Calculations on W3Re (Pm-3n) with revPBE yield a theoretical bandgap of 0.0 eV. In the lab, it shows a band gap of 0 eV (A15, a metal, no gap).

Calculations on C (Fd-3m) with HSE06 hybrid DFT yield a theoretical bandgap of 5.3 eV. When C (Fd-3m) is measured, the band gap is 5.5 eV (diamond).

With DFT (PBE), we obtain for Fe7Ni (C2/m) (+1.6% uniaxial strain along [100]) a theoretical bandgap of 0.0 eV.

Calculations on Cs2HgF4 (I4/mmm) (under 2 GPa) with HSE06@PBE yield a theoretical bandgap of 3.7 eV.

With DFT (PBE), we obtain for SrTiO3 (P4mm) (-0.8% biaxial strain in the (001) plane) a theoretical bandgap of 1.9 eV. In the lab, unstrained SrTiO3 (perovskite, Pm-3m) shows a band gap of 3.25 eV (ellipsometry).

With HSE06@PBE, we obtain for ZrGeO4 (Pmn2_1) (ε_biax = -1.5% in the (100) plane) a theoretical bandgap of 4.0 eV.

With HSE06 hybrid DFT, we obtain for SiGe (R-3m) a theoretical bandgap of 1.0 eV. Experimentally, Si0.5Ge0.5 (alloy, amorphous) has an optical gap of 1.45 eV (film, hydrogenated a-Si,Ge:H, about 50 at.% Ge, glow discharge, Tauc plot).

Calculations on PF5 (P6_3/mmc) (cell parameters taken from AsF5) with optB88-vdW yield a theoretical bandgap of 7.0 eV.

Calculations on CdH2O2 (P-3m1) (+3% uniaxial strain along [11-20]) with rev-vdW-DF2 yield a theoretical bandgap of 1.5 eV. When CdH2O2 (P-3m1) is measured, the band gap is 4.45 eV (nanostructure, 40 nm, optical absorption).

Calculations on W3MoO12 (P4) (uniaxial [001] strain of +2%) with PBE0@PBE yield a theoretical bandgap of 3.1 eV.

With HSEsol, we obtain for BiSbTe3 (P2/m) (uniaxial [010] strain of +1%) a theoretical bandgap of 0.4 eV.

With PBE0@PBE, we obtain for Ga3P2As (P3m1) a theoretical bandgap of 2.7 eV.